formula & space group & case & method & remark & computed electronic band gap [eV] & expt. \\
\hline
Al6Cu3Pt & P3m1, #156 & - & HSE & - & 0.00 & - \\
Mo7Hf & P4/mmm, #123 & - & WC & - & 0.00 & - \\
TiBaSe3 & P3m1, #156 & [0001]–[11-20] shear strain: +1.5% & GW (G₀W₀@PBEsol) & - & 1.14 & unstrained TiBaSe3 (P31c): band gap 0.2 eV (lowest absorption edge in polarised infrared transmission) \\
BiGaRbH & P3m1, #156 & - & optB88-vdW & - & 0.00 & - \\
Y3P2Bi & P-3m1 & at 4 GPa & HSE & - & 0.00 & - \\
87R-SiC & R3m, #160 & +2.4% equibiaxial strain in (0001), other strain components zero & r²SCAN & - & 2.25 & unstrained SiC (6H, P63mc): band gap 2.86 eV (298 K, indirect) \\
TaCs3O4 & Imm2, #44 & - & HSE & - & 4.69 & - \\
RuW5Ti6 & Immm, #71 & - & MS0 & - & 0.00 & - \\
Pt2CrW & Cmmm, #65 & - & rSCAN & not the ground state & 0.00 & - \\
NiPt4Ag5 & Pmmm, #47 & - & HSE & - & 0.00 & - \\
C10H8N2O2Se & P-1, #2 & - & DD-RSH-CAM & - & 4.35 & - \\
GaAuNa2F6 & C2/m, #12 & - & SOGGA11 & - & 3.61 & - \\
Pt7Ni4 & P-1 & +2% biaxial strain in the (010) plane & OFR2 & - & 0.00 & - \\
WZr2Hf3N6 & P3m1, #156 & - & HISS & - & 0.00 & - \\
Cu2ZnGeSe4 & Pmn21 & on the lattice of Cu2ZnSiSe4 & GGA-PBEsol & - & 0.00 & unstrained Cu2ZnGeSe4 (phase not stated): band gap 1.63 eV (direct) \\
zircon-type VYbO4 & - & - & GGA-PBEsol & 4f levels left out & 2.86 & band gap 3.79 eV (optical absorption) \\
ZrHf3O8 & P-4m2, #115 & -3% equibiaxial strain in (001), other strain components zero & HSE06@PBE & - & 6.39 & - \\
FeBi2ScO6 & R-3, #148 & using the TiBi2FeO6 cell parameters & r²SCAN & doubtful: a control may not isolate what it is meant to, or may not be quite as described & 1.35 & - \\
Sn4CuZnZrHf & Pmm2, #25 & - & r²SCAN & - & 0.00 & - \\
Pb7SnSe8 & Fm-3m & - & HSE & - & 0.35 & - \\
ZnBeSiGeAs4 & C2, #5 & ordered variant in I-4 & GW (G₀W₀@r2SCAN) & - & 1.37 & - \\
Au2N2C2SO & Pm, #6 & - & HSE06+D3(BJ) & - & 2.68 & - \\
Cd6SSe4Te & P3m1 & - & sX-LDA & - & 0.00 & - \\
BiIn & P4/nmm, #129 & uniaxial [110] strain of +2%, laterally clamped & HSE & - & 0.00 & - \\
TaLiO3 & P4/mbm, #127 & - & HSE06@PBE & - & 4.22 & TaLiO3 (R3c): band gap 4.7 eV \\
VMgO3 & Cmcm, #63 & - & HSE & - & 4.05 & - \\
rock-salt RbF & Fm-3m, #225 & - & vdW-DF-C09 & - & 5.75 & band gap 10.4 eV \\
C5FeO5 & C2/c, #15 & at p = 2 GPa & r2SCAN0 & - & 5.72 & - \\
ZnAg2La4Mg & R-3m, #166 & under uniaxial strain of -0.5% in the [0001] direction & HSE & - & 0.00 & - \\
KNaMnH6 & P4/nmm & - & rMGGAC & - & 3.12 & - \\
FeMg5S6 & C2/m, #12 & - & DFT-LDA & doubtful & 0.00 & - \\
NiBaO2 & P3_121, #152 & parallel magnetic moments & mBEEF & - & 1.13 & - \\